Crystal	Symmetry	Case	Theory	Remark	Result	experiment
Sb2Se2Te	R3m	sheet, 2 layers	hybrid DFT (HSE06)	-	computed band gap 0.53 eV	-
MgZr3	Pm-3m	(111) surface, 10.2 Å film	DFT (PBEsol)	-	mean distance to the nearest neighbour 2.999 Å; distance between the film's outermost nuclei 7.923 Å; shortest distance between two atoms 2.972 Å	-
InGa₃Se₃S	P3m1	-	MS2	-	computed widest gap near the Fermi level 0.938 eV; computed gap between filled and empty levels 0.938 eV	-
hcp Zn(0001) surface	P6₃/mmc	11.6 Å thick film	revPBE	-	computed band gap 0.00 eV	bulk Zn (P63/mmc): band gap 0 eV (a metal, no gap)
calcium silicide (CaSi)	-	thin film exposing the (001) face, ~8 Å thick, outermost Ca replaced by Sr	DFT (PBEsol)	-	density of states within about 0.2 eV of the Fermi level 0.473 states/eV per atom	-
HgSnCO	R3m	(11-20) surface, 14.5 Å film	WC	doubtful: it includes the strain energy of another functional's geometry	surface energy 1.47 J/m²	-
Ba-Al compound BaAl₄	I4/mmm	(100)-oriented surface, 9.0 Å thick film	DFT (PBEsol)	-	density of states within about 0.2 eV of the Fermi level 0.485 states/eV per atom	-
Mo₅B₂Si	Fmmm	Zn_Si, substituted fraction x = 1/4	PET-OMat-S (machine-learned potential)	-	substitution energy 1.57 eV	-
magnesium aluminum boride (MgAlB₄)	Immm	(100)-oriented surface, 4.6 Å thick film	DFT-LDA	-	density of states within about 0.2 eV of the Fermi level 0.357 states/eV per atom	-
Bi₂Sb₂Se₃Te₃(010) surface	Cm	6.3 Å thick film	DFT (PBE)	-	electron affinity 4.16 eV	-
CsO₃Cl	R3m	-	DFT (PBE)	-	volume 21.6 Å³ per atom	volume 19.67 Å³/atom (298 K, diffraction)
Zn₂SSe	Pmc2₁	-	SevenNet-0 (machine-learned potential)	-	volume 21.9 Å³ per atom	-
CoPtAl2	P4/mmm	Cu substituting for Co, 1 in 8	DFT (PBEsol)	-	lattice constant a 2.972 Å; lattice constant c 5.846 Å; mean distance from the doped site to its 8 nearest neighbours 2.517 Å; change in volume per atom 0.558 %	-
GeSb₂Se₂Te₂	R3m	freestanding sheet, 1L	DFT-LDA	-	computed band gap 0.41 eV	-
molybdenum phosphide (MoP₂)	Cmc2₁	(010)-oriented surface, 22.3 Å thick film	r²SCAN+rVV10	-	work function 4.90 eV	-
zinc tin oxide (ZnSnO₃)	R32	V_Sn⁰, 40 atoms/cell	DFT (r2SCAN)	-	mean outward shift of the defect site's first shell of neighbours 0.170 Å; largest shift of a host atom 0.296 Å	-